Crystal; Space group; System; Method; Remark; Result; experimental value
K3VO2(SO4)2; P21; -; DFT (r2SCAN); signs depend on the cell's orientation; "ions' part of the Pockels coefficient (r22) -0.91 pm/V; ions' part of the Pockels coefficient (r32) 0.46 pm/V; ions' part of the Pockels coefficient (r41) 0.68 pm/V; ions' part of the Pockels coefficient (r63) -0.06 pm/V; ions' part of the Pockels coefficient (r43) 0.28 pm/V; ions' part of the Pockels coefficient (r52) 0.02 pm/V"; -
ZnCoFe4O8; F-43m; -; r2SCAN+U and HSE06; -; highest polar longitudinal frequency 643 cm-1; -
trigonal ZnS2O6F2; P-3; -; r2SCAN+rVV10 and r2SCAN; -; "strongest infrared line 1245 cm-1; strongest infrared line's intensity 3288 km/mol; total infrared intensity 5274 km/mol; highest polar longitudinal frequency 1342 cm-1"; -
monoclinic Ba2CaIn2As4; C2/m; -; r2SCAN+rVV10; -; "rms displacement at 298 K (In, a) 0.108 Å; rms displacement at 298 K (In, b) 0.099 Å; rms displacement at 298 K (In, c) 0.119 Å; rms displacement at 298 K (As, a) 0.111 Å; rms displacement at 298 K (As, b) 0.099 Å; rms displacement at 298 K (As, c) 0.106 Å"; -
orthorhombic Ba5SeS4; Immm; -; r2SCAN and r2SCAN+rVV10; -; highest polar longitudinal frequency 251 cm-1; -
monoclinic Tm(SO4)(OH); P21/c; at a temperature of 600 K; DFT (r2SCAN); -; "median free path (heat carriers) 9.4 nm; median speed (heat carriers) 2.3 km/s; median lifetime (heat carriers) 3.5 ps"; -
Ba2YRuO6; Fm-3m; -; DFT (r2SCAN); -; energy of formation -2.8 eV per atom; -
scheelite-type lutetium orthovanadate; I41/a; at a temperature of 300 K; DFT (r2SCAN); -; "frequency below which heat is carried (50%) 63 cm-1; frequency below which heat is carried (90%) 259 cm-1"; -
monoclinic AgHgPS4; Pc; -; DFT (r2SCAN); -; "elastic constant (C44) 16.2 GPa; elastic constant (C55) 16.8 GPa; elastic constant (C66) 12.6 GPa; elastic constant (C15) 3.8 GPa; elastic constant (C25) -1.9 GPa; elastic constant (C35) -2.2 GPa"; -
monoclinic silver thiocyanate; -; -; DFT (r2SCAN); without LO-TO splitting; top optical phonon 2184 cm⁻¹; highest zone-centre phonon = 2150 cm⁻¹ (powder, Raman)
NaCrGe2O6 pyroxene; -; -; r2SCAN+U; -; "nearest neighbours (Ge–O) 1.72 Å; nearest neighbours (Cr–O) 1.96 Å; nearest neighbours (Na–O) 2.41 Å"; -
tetragonal MgZnTe2; P-4m2; -; r2SCAN+rVV10 and r2SCAN; -; "largest longitudinal e 0.06 C/m²; largest longitudinal d 1.3 pC/N; largest shear d 2.8 pC/N; size of hydrostatic d 0.0 pC/N; largest longitudinal g 17.1 mV m/N; largest thickness coupling k2 0.1 %"; -
orthorhombic Na3IrO4; Cmmm; at a temperature of 300 K; DFT (r2SCAN); -; "frequency below which heat is carried in 100 nm grains (50%) 130 cm-1; frequency below which heat is carried in 100 nm grains (90%) 429 cm-1"; -
Bi2Sb2Te3Se3; R3m; -; HSE06 + SOC; -; "undoped conductivity over relaxation time (a, 300 K) 0.30 ×10¹⁸ per Ω m s; undoped conductivity over relaxation time (a, 600 K) 1.3 ×10¹⁸ per Ω m s; undoped conductivity over relaxation time (a, 900 K) 2.8 ×10¹⁸ per Ω m s"; -
monoclinic vanadium pentoxide; Cc; -; DFT (r2SCAN); -; "vibrational free energy (50 K) 76 meV/atom; vibrational free energy (100 K) 75 meV/atom; vibrational free energy (200 K) 65 meV/atom; vibrational free energy (298 K) 49 meV/atom; vibrational free energy (600 K) -36 meV/atom; vibrational free energy (1000 K) -202 meV/atom"; -
TbBi2O4Br; P4/mmm; at 300 K; DFT (r2SCAN); -; "lattice thermal conductivity within one 100 nm grain (a) 7.0 W/(m K); lattice thermal conductivity within one 100 nm grain (b) 7.0 W/(m K); lattice thermal conductivity within one 100 nm grain (c) 0.84 W/(m K)"; -